Compound, Space group, System, Functional, Remark, Calculated least direct gap [eV], measured
cubic Rb2TeBr6, -, on the r2SCAN+rVV10 structure, LC-ωPBE, -, 6.91, -
CrPbO4, P21/c, -, HSE06, -, 3.19, "band gap 2.3 eV (monazite, monoclinic P21/n, optical absorption)"
ZnYCsSe3, Cmcm, on the r2SCAN+rVV10 structure, DD-r2SCANH with spin-orbit coupling, -, 3.70, "band gap 2.29 eV ((001) face, optical)"
NaScSe2O6, Pnma, on the r2SCAN structure, CAM-B3LYP, -, 8.59, "optical gap 5.5 eV (298 K, UV-vis diffuse reflectance)"
2H-GaS, -, on the r2SCAN+rVV10 structure, TASK, -, 3.15, smallest direct gap 3.1 eV (hexagonal layered)
KSb, P21/c, -, BLYP, -, 0.62, band gap 0.9 eV
Ta2NiBa3O9, P-3m1, -, r2SCAN+U, -, 4.09, -
stibiocolumbite (NbSbO4), -, -, r2SCAN+D4, -, 3.05, "band gap 3.1 eV (powder, diffuse reflectance)"
FeSi-type OsSi, P213, -, revTPSS, -, 0.57, band gap 0.34 eV (direct)
chalcopyrite AlCuSe2, -, on the r2SCAN structure, an optimally tuned hybrid with spin-orbit coupling, -, 2.56, "band gap 2.67 eV (chalcopyrite, 298 K)"
ZrCuCsS3, Cmcm, on the r2SCAN structure, HSE06 with spin-orbit coupling, -, 1.52, band gap 1.42 eV (diffuse reflectance)
SmK3As2S8, C2/c, on the r2SCAN+rVV10 structure, LC-ωPBE, 4f levels left out, 8.02, band gap 2.2 eV (UV/vis/NIR spectroscopy)